## chalcopyrite zinc germanium arsenide, (102) face
r2SCAN meta-GGA results
surface energy per unit area: 0.7 J/m^2

## orthorhombic lanthanum dititanate (Cmc2₁)
r2SCAN meta-GGA results
volume: 13 A^3/atom
observed: La2Ti2O7 (P21): volume 12.65 Å³/atom (diffraction)

## zinc aluminum rhodium oxide (Zn₃AlRhO₆) (R3m)
Boltzmann equation in r²SCAN results
ratio of largest to smallest principal lattice thermal conductivity at room temperature from the phonon Boltzmann equation at the r²SCAN level: 3.28
minimum over directions of the lattice thermal conductivity κl at room temperature from r2SCAN Boltzmann transport: 14.11 W/m·K
mean phonon Γ/ω (r2SCAN, 300 K): 0.7 %
average lattice thermal conductivity at room temperature from the Boltzmann transport equation with r2SCAN: 35.53 W/m·K

## Cu4Mg2V6O21 (P1)
r²SCAN+U results
volume: 13 A^3/atom

## Cd₂SeS (P3m1), (101̄0) face
r2SCAN meta-GGA results
surface energy per unit area: 0.4 J/m^2

## Zr₄Co₂In₄Sn intermetallic (Cmmm)
r2SCAN meta-GGA results
calculated band gap: 0.0 eV

## MgHgTe2 (I-42d), temperature: 300
Boltzmann equation in r²SCAN results
average lattice thermal conductivity at room temperature from the Boltzmann transport equation with r2SCAN: 0.79 W/m·K
minimum over directions of the lattice thermal conductivity κl at room temperature from r2SCAN Boltzmann transport: 0.79 W/m·K
ratio of largest to smallest principal lattice thermal conductivity at room temperature from the phonon Boltzmann equation at the r²SCAN level: 1.01
mean phonon Γ/ω (r2SCAN, 300 K): 4.4 %
r2SCAN coherence fraction κC/(κP + κC) at room temperature: 10.43 %

## AlSiP (R3m)
PBEsol, with HSE06's band energies results
remark: not converged
conduction-band valley factor: 8.1

## K3VO4 (I-42m)
r²SCAN+rVV10 results
heat of formation: -2.3 eV per atom

## NaSCN (Pnma)
r2SCAN meta-GGA results
volume: 19 A^3/atom
observed: volume 19.36 Å³/atom (diffraction)

## Ti₂SiN (P6₃/mmc), (101̄2) face
r2SCAN meta-GGA results
surface energy per unit area: 2.1 J/m^2

## ZnCu₂GeTeS₃ (Cm), temperature: 300, mass of: Te, mass: 32.1
Boltzmann equation in r²SCAN, with Te's mass set to 32.1 results
off-diagonal share of the phonon thermal conductivity at room temperature from r2SCAN Boltzmann transport with one atomic species assigned a different mass: 2.24 %
relative weight of four-phonon processes in the scattering of heat-conducting phonons at room temperature after changing the mass of one atomic species (r2SCAN Boltzmann transport): 13.0 %
mean free path Λ50 at which the normalized cumulative κ_lat reaches 0.5 (r²SCAN BTE, one element's mass modified, T = 300 K): 134.7 nm
lattice thermal conductivity along the a axis at room temperature from the Boltzmann transport equation in r2SCAN with the atomic mass of one element changed: 6.99 W/m·K
r2SCAN lattice thermal conductivity κ_lat in the b direction at room temperature from the Boltzmann transport equation with one element's mass altered: 6.29 W/m·K
lattice thermal conductivity along the c axis at room temperature (BTE, r2SCAN, one element's mass modified): 6.83 W/m·K

## type-I clathrate Ba₄Si₂₃, (110) face
r2SCAN meta-GGA results
surface energy per unit area: 0.5 J/m^2

## ScSI (Pmmn), temperature: 600, carriers: electrons, doping: 19
phonons at Γ and the response to a field (r²SCAN+rVV10) results
static dielectric constant εs (AMSET input): 11.3
ħω_po: 38 meV

## Hf₃MoZn₂ intermetallic (P3̄m1), (123̄2) face
r2SCAN meta-GGA results
surface energy per unit area: 2.2 J/m^2

## Ti₅Re₄Al intermetallic (P4/mmm)
r²SCAN, harmonic results
r2SCAN frequency of the lowest optical mode at Γ (negative values denote imaginary frequencies): 58 cm^-1
r2SCAN frequency of the highest-lying Γ phonon before the LO-TO correction: 361 cm^-1
lowest wavenumber of the cell-doubling phonons calculated with r2SCAN (negative if imaginary): 28 cm^-1
frequency of the most unstable phonon mode from r2SCAN (negative, or 0 if all modes are stable): 0 cm^-1
maximum phonon energy ħω_max (r²SCAN): 384 cm^-1
mean phonon wavenumber at the r²SCAN level: 210 cm^-1

## Mg₃Se₂S (Cc)
HSE06 hybrid DFT results
calculated direct band gap: 3.85 eV

## HfIrCu (Pnma)
r2SCAN meta-GGA results
heat of formation: -0.6 eV per atom

## RbTl2Sn2 (I4/mmm)
r²SCAN+rVV10, with independent particles results
248 nm k value of the film: 2.32
thin-film refractive index (n) at λ = 248 nm: 0.95

## CaCuSn intermetallic (F4̄3m)
r2SCAN meta-GGA results
rigidity modulus: 17 GPa
E: 47 GPa

## In₄AsP₃ (Amm2)
r²SCANh results
remark: without LO-TO splitting
highest optical phonon frequency at Γ: 329 cm^-1

## potassium barium tin telluride (K₂BaSnTe₄) (I4̄2m)
HSE06 hybrid DFT results
magnetic moment per atom: 0.0 μ_B/atom

## UNa₂TeO₇ (Ama2), temperature: 900, carriers: electrons, doping: 19
r2SCAN meta-GGA results
AMSET peak σS² along the most favourable axis divided by σS² along the least favourable axis at equal n-type doping and 900 K: 2.0
peak n-type ZT at 900 K with an assumed lattice thermal conductivity: 0.00
electron deformation potential: 1.1 eV
electronic contribution to the dielectric constant as entered in AMSET: 3.7
static dielectric constant εs (AMSET input): 12.8
ħω_po: 53 meV

## Ga₃CuAs₂Te₂ (P4̄m2)
HSE06 hybrid DFT results
volume: 25 A^3/atom

## La₄SiO₂ (Cmcm), (010) face
r2SCAN meta-GGA results
WF: 2.6 eV

## TiGeO₄ (I4₁md), temperature: 300
r2SCAN meta-GGA results
lattice thermal conductivity along the c axis at room temperature (BTE, r2SCAN): 7.03 W/m·K

## La2Te (I4/mmm)
isotropic Eliashberg theory in r²SCAN results
isotropic Eliashberg Tc (r2SCAN): 2.6 K

## La₃O₃Se (R3̄)
r2SCAN meta-GGA results
calculated density: 5.88 g/cm3
formation energy ΔEcp relative to the most competing phases: 24 meV atom⁻¹
E_coh per atom: 6.54 eV per atom

## sodium bismuth oxide (NaBiO₂) (C2/c)
HSE06 hybrid DFT results
magnetic moment per atom: 0.0 μ_B/atom

## zinc indium telluride (Zn₃In₂Te₆) (R3)
perturbation theory (r²SCAN) results
electronic contribution to the dielectric constant as entered in AMSET: 8.4

## thorium nitride fluoride (ThNF) (R3̄m)
r2SCAN meta-GGA results
heat of formation: -3.1 eV per atom

## zirconium boride (Zr₂B₃) (Cmcm)
r²SCAN with the coupling to phonons results
Sommerfeld constant from r2SCAN with any spin-orbit coupling correction included: 5.31 mJ/(mol K²)